DFT results

Q: What does r2SCAN meta-GGA give for tetragonal Mg30CaSrO32 (P4/mmm)?
A: The Bader volume averaged over Sr sites is 13.1 Å3, the Bader volume averaged over Ca sites is 9.8 Å3, the Bader volume averaged over Mg sites is 4.6 Å3 and the Bader volume averaged over O sites is 14.5 Å3.

Task: estimate the r2SCAN meta-GGA result for cubic Ir7Ca4As6 (Im-3m).
Answer: elastic constant C11 223 GPa, elastic constant C12 107 GPa and elastic constant C44 92.5 GPa

Task: estimate the r2SCAN+rVV10 result for rhombohedral Bi2AuCa4 (R-3m).
Answer: interband ε2 at 0.5 eV 16, interband ε2 at 0.75 eV 16, interband ε2 at 1 eV 11, interband ε2 at 1.25 eV 4.2, interband ε2 at 1.5 eV 6.1 and interband ε2 at 2 eV 7.5

Task: estimate the r2SCAN+rVV10 result for monoclinic TmTbK2Te4 (P2/m).
Answer: splitting of the top two valence bands 0.00 eV

Q: What does r2SCAN+rVV10 give for monoclinic NpBa2Rb3Te6 (C2/m)?
A: The maximum sphere-projected spin moment is 3.20 Bohr magnetons.

Task: estimate the r2SCAN shifted to the HSE06 gap result for SrRh2O4 (Pmmn).
Answer: direct absorption onset at α = 1 μm⁻¹ 3.32 eV, calculated optical absorption onset relative to Eg 0.13 eV, direct absorption onset at α = 10 μm⁻¹ 3.78 eV, absorption coefficient at 589 nm from direct transitions 0.00 per μm and ideal solar conversion efficiency of a 0.5 micron thick PV cell without phonon-assisted absorption 2.2 %

In experiments on HfNa2Si2O7 (P-1), the volume is 12.39 Å³/atom (293 K, diffraction).
Q: What does r2SCAN meta-GGA give for triclinic HfNa2Si2O7 (P-1)?
A: The atomic volume is 12 Å3/atom.

Q: What does r2SCAN meta-GGA give for tetragonal MnTi5Sb2 (I4/mcm)?
A: The partial DOS of Ti 3d states at EF per eV and Ti atom is 1.19, the partial DOS of Mn 3d states at EF per eV and Mn atom is 0.59, the partial DOS of Sb 5s states at EF per eV and Sb atom is 0.010 and the partial DOS of Sb 5p states at EF per eV and Sb atom is 0.086.

Task: estimate the r2SCAN meta-GGA result for trigonal IrRuMgO6 (P-31c).
Answer: avg. Bader charge (Mg) 1.76 e, avg. Bader charge (Ru) 2.12 e, avg. Bader charge (Ir) 2.04 e and avg. Bader charge (O) -0.99 e

Task: estimate the r2SCAN meta-GGA result for hexagonal Ga5NiGd3 (P-62m).
Answer: atomic volume 20 Å3/atom

Q: What does r2SCAN meta-GGA give for hexagonal Pt3Mg2Sr (P6/mmm)?
A: The shear modulus μ is 50.4 GPa, the elastic modulus (E) is 130 GPa, the Poisson's ratio is 0.29, the mass per unit volume is 10.3 g cm⁻³, the K is 104 GPa and the Ranganathan–Ostoja-Starzewski anisotropy index is 0.08.

Q: What does r2SCAN meta-GGA give for Pd2Sn3 (P63/mmc)?
A: The distance between the nearest palladium and tin atoms is 2.70 Å.